Task: estimate the PBE+D3(BJ) result for AgCuO in Cmme (pressurized to 10 GPa) (remark: doubtful: it relaxed to a cell whose proportions differ from the given one's by over 8%).
Answer: lowest optical phonon at the zone centre (negative if imaginary) -34.95 cm⁻¹

Q: What does SevenNet-l3i5 (machine-learned potential) give for rhombohedral Bi (pressurized to 3 GPa)?
A: The lowest optical phonon at the zone centre (negative if imaginary) is 62.35 cm⁻¹.

Task: estimate the GGA-PBE result for IrO<sub>2</sub> in P4<sub>2</sub>/mnm.
Answer: lowest optical phonon at the zone centre (negative if imaginary) 174.7 cm⁻¹

Task: estimate the EAM (force field) result for PtCu<sub>2</sub> in P-3m1 (biaxially strained by +1.5% in the (0001) plane, cell otherwise fixed).
Answer: lowest optical phonon at the zone centre (negative if imaginary) 70.95 cm⁻¹

Task: estimate the r²SCAN result for LaGa2 in P6/mmm.
Answer: lowest optical phonon at the zone centre (negative if imaginary) 56.58 cm⁻¹

Q: What does PET-OMAD-S+D3(BJ) (machine-learned potential) give for InTe in P63/mmc (on the lattice of InSe)?
A: The lowest optical phonon at the zone centre (negative if imaginary) is -34.64 cm⁻¹.

Q: What does r²SCAN give for TiO2-II in Pbcn (-0.5% uniaxial strain along [001])?
A: The lowest optical phonon at the zone centre (negative if imaginary) is 149.1 cm⁻¹.

As measured, KCdF3 (Pnma) has a refractive index of 1.46 (at 589 nm).
Task: estimate the PBE+D4 result for cubic KCdF<sub>3</sub>.
Answer: lowest optical phonon at the zone centre (negative if imaginary) -29.82 cm⁻¹, mean electronic relative permittivity 2.292, long-wavelength refractive index (mean over directions) 1.514 and birefringence (extraordinary less ordinary index) 0.000

Experimentally, Al0.5Ga0.5N (alloy, P63mc) has an electronic permittivity of 4.4 (film, in the basal plane, infrared ellipsometry).
Task: estimate the GGA-PBE result for GaAlN<sub>2</sub> in P3m1 ((11-20) in-plane biaxial strain of -1.5%).
Answer: lowest optical phonon at the zone centre (negative if imaginary) 180.1 cm⁻¹, mean electronic relative permittivity 5.089 and long-wavelength refractive index (mean over directions) 2.256

Q: What does MACE-MPA-0 (machine-learned potential) give for Sr<sub>2</sub>TiPbO<sub>6</sub> in P4/mmm?
A: The lowest optical phonon at the zone centre (negative if imaginary) is -236.4 cm⁻¹.

Q: What does PET-OMat-S (machine-learned potential) give for Sc<sub>3</sub>B<sub>5</sub>N<sub>8</sub> in C2?
A: The lowest optical phonon at the zone centre (negative if imaginary) is 107.8 cm⁻¹.

Experimentally, BaZrO3 (Pm-3m) at ambient pressure has an electronic permittivity of 4.
Q: What does GGA-PBE give for cubic perovskite BaZrO<sub>3</sub> (pressurized to 3 GPa)?
A: The lowest optical phonon at the zone centre (negative if imaginary) is 93.80 cm⁻¹, the mean electronic relative permittivity is 4.866, the long-wavelength refractive index (mean over directions) is 2.206 and the birefringence (extraordinary less ordinary index) is 0.000.

Q: What does GGA-PBEsol give for SnSi<sub>5</sub> in P3m1 ((0001) in-plane biaxial strain of -2.4%)?
A: The lowest optical phonon at the zone centre (negative if imaginary) is 61.37 cm⁻¹.

Q: What does GGA-PBEsol give for InGaO3 in R3c (-0.8% biaxial strain in the (0001) plane)?
A: The lowest optical phonon at the zone centre (negative if imaginary) is 134.7 cm⁻¹.

Q: What does GGA-PBEsol give for an isolated sheet of C (uniaxially strained in-plane by +2%, normal to a shortest lattice vector)?
A: The lowest optical phonon at the zone centre (negative if imaginary) is 875.6 cm⁻¹.

Q: What does LDA give for Zr<sub>2</sub>InN<sub>2</sub> in I4/mmm (pressurized to 2 GPa)?
A: The lowest optical phonon at the zone centre (negative if imaginary) is 102.3 cm⁻¹.

Task: estimate the LDA result for ScInN2 in R-3m.
Answer: lowest optical phonon at the zone centre (negative if imaginary) 135.8 cm⁻¹

Q: What does PET-MAD-S 1.6+D3(BJ) (machine-learned potential) give for tetradymite-type Sb<sub>2</sub>SeTe<sub>2</sub> (+3% axial strain in the [11-20] direction)?
A: The lowest optical phonon at the zone centre (negative if imaginary) is 41.72 cm⁻¹.

Task: estimate the r²SCAN result for Ag<sub>3</sub>SBr in R3 (at the lattice parameters of Ag<sub>3</sub>SI).
Answer: lowest optical phonon at the zone centre (negative if imaginary) 30.41 cm⁻¹

Task: estimate the MACE-MPA-0 (machine-learned potential) result for LiGdOS in P4/nmm.
Answer: lowest optical phonon at the zone centre (negative if imaginary) 40.83 cm⁻¹

Task: estimate the PET-MAD-S 1.6 (machine-learned potential) result for Ge3Si in P-4m2 (-3% biaxial strain in the (100) plane).
Answer: lowest optical phonon at the zone centre (negative if imaginary) 89.97 cm⁻¹

Q: What does GGA-PBE give for AgCuNiAl in F-43m?
A: The lowest optical phonon at the zone centre (negative if imaginary) is 138.3 cm⁻¹.

Q: What does GGA-PBEsol give for InAlO<sub>3</sub> in P6<sub>3</sub>/mmc (at the lattice parameters of InGaO<sub>3</sub>)?
A: The lowest optical phonon at the zone centre (negative if imaginary) is 87.63 cm⁻¹ and the mean electronic relative permittivity is 4.123.

Q: What does vdW-DF-cx give for HgCd<sub>2</sub>S<sub>2</sub>Se in P3m1?
A: The lowest optical phonon at the zone centre (negative if imaginary) is 21.31 cm⁻¹.